DFT results

r2SCAN predicts that B2 YIn [Pm-3m] has an incompressibility of 61 GPa.

SevenNet-l3i5 (machine-learned potential) predicts that Sn$_2$TiSiO$_8$ [Immm] has an incompressibility of 198 GPa.

PBE predicts that Cd$_4$HgS$_5$ [I-4m2] has an incompressibility of 53 GPa.

MACE-MPA-0 (machine-learned potential) predicts that cadmium germanium nitride [P3m1] has an incompressibility of 118 GPa.

SevenNet-0+D3(BJ) (machine-learned potential) gives MgCdZnO$_3$ [Cm] an incompressibility of 116 GPa.

PET-OMAD-S+D3(BJ) (machine-learned potential) predicts that CdZnBr$_4$ [C2/m] has an incompressibility of 27 GPa.

PBE gives In$_2$Ga$_4$P$_3$As$_3$ [Cm] an incompressibility of 63 GPa.

Stillinger-Weber (force field) predicts that CdHgSeTe [R3m] has an incompressibility of 47 GPa.

MACE-MPA-0 (machine-learned potential) gives MgHf2O5 [Cmcm] an incompressibility of 133 GPa.

MACE-MPA-0 (machine-learned potential) predicts that CdZn6O7 [C2/m] has an incompressibility of 160 GPa.

SevenNet-l3i5 (machine-learned potential) gives InGaScAlO6 [R3] an incompressibility of 184 GPa.

EAM (force field) predicts that NiPt$_2$Fe$_3$ [C2/m] has an incompressibility of 182 GPa.

PBEsol gives TiNbGe$_2$ [Cmmm] an incompressibility of 146 GPa.

r2SCAN+rVV10 gives spinel cadmium aluminum sulfide [Fd-3m] an incompressibility of 91 GPa. Experimentally, CdAl2S4 (tetragonal, I-4) has a bulk modulus of 44.6 GPa.

PET-OMAD-S (machine-learned potential) gives Hf$_3$Zr$_2$N$_5$ [Immm] an incompressibility of 257 GPa.

SevenNet-0 (machine-learned potential) gives MgScGaO$_4$ [R3m] an incompressibility of 149 GPa.

PBEsol gives WCrSi$_4$ [C2/m] an incompressibility of 219 GPa.

PET-OMat-S (machine-learned potential) predicts that RuNiSi2 [P4/mmm] has an incompressibility of 208 GPa.

PET-MAD-S 1.6 (machine-learned potential) predicts that MgAl [R-3m] has an incompressibility of 54 GPa.

PBEsol predicts that AlIn3As4 [P-43m] has an incompressibility of 60 GPa.

PET-OMAD-S (machine-learned potential) gives Al$_2$AsSb [P3m1] an incompressibility of 57 GPa.

LDA predicts that InTe [Fm-3m] has an incompressibility of 53 GPa. As measured, InTe (Fm-3m) has a bulk modulus of 69.7 GPa (6-coordinate).

PBE+D3(BJ) gives ZnSiCS [R3m] an incompressibility of 69 GPa.

PBEsol gives Hf$_3$C$_2$N [I4/mmm] an incompressibility of 269 GPa.

SevenNet-0 (machine-learned potential) gives Cs$_4$H$_4$Se$_3$SO$_{16}$ [P1] an incompressibility of 11 GPa.

PBEsol predicts that MgZnSnGeO6 [R3] has an incompressibility of 156 GPa.

PBEsol gives HfZrTi2O8 [Pm] an incompressibility of 44 GPa.

rigid-ion Morse (force field) predicts that magnesium metagermanate [C2/m] has an incompressibility of 154 GPa. In the lab, MgGeO3 (R-3) shows a bulk modulus of 180 GPa (single crystal, high-pressure single-crystal X-ray diffraction).

MACE-MPA-0 (machine-learned potential) predicts that Sn$_2$Pt$_2$S$_3$Se$_3$Te$_2$ [Pm] (remark: doubtful: it relaxed to a cell whose proportions differ from the given one's by over 8%) has an incompressibility of 19 GPa.

EAM (force field) gives PtCu5 [P-3m1] an incompressibility of 138 GPa.

SevenNet-0 (machine-learned potential) predicts that PbSn$_3$O$_8$ [Cmmm] has an incompressibility of 151 GPa.

PBEsol gives CaSn$_3$Se$_4$ [Pm-3m] an incompressibility of 55 GPa.